full-Heusler Rh₂MnSb (No. 225) was studied in TM, where its E_f equals -0.4 eV per atom.
cubic Cs2NaAlF6 (Fm-3m) (-1% biaxial strain in the (001) plane) was studied in DFT (r2SCAN), where its volume per atom equals 16 Å3/atom. Measurements on unstrained Cs2NaAlF6 (R-3m) find a volume of 16.46 Å³/atom (diffraction).
orthorhombic InPt₂Zn (No. 25) was studied in hybrid DFT (HSE06), where its E_f equals -0.6 eV per atom.
monoclinic V₂Mg₂IBr₇ (No. 8) was studied in PET-OMat-S+D3(BJ) (machine-learned potential) (remark: not the ground state), where its K_0 equals 20 GPa.
Within rev-vdW-DF2, monoclinic ZnPd₅ (No. 12) is found to have a density of electronic states g(E) within roughly 0.4 eV on either side of the Fermi level of 1.146 states/eV per atom.
Within hybrid DFT (HSE06), tetragonal Sn₂InMg₉ (No. 123) (on the lattice of Mg9InGa2) is found to have a theoretical band gap E_g of 0.0 eV.
Within hybrid DFT (HSE06), orthorhombic HfCdO₃ (No. 63) is found to have a ρ of 9.149 g cm⁻³, an average nearest-neighbor distance of 2.130 angstrom, an a-axis length of 3.134 angstrom, a lattice parameter b of 10.20 angstrom, a c of 7.698 angstrom and an average distance from the Cd site to its 8 nearest neighbors of 2.492 angstrom.
Within PET-MAD-S 1.6+D3(BJ) (machine-learned potential), tetragonal GeS₂ (No. 122) is found to have a volume per atom of 23 Å3/atom. Measurements on it find a volume of 22.88 Å³/atom (diffraction).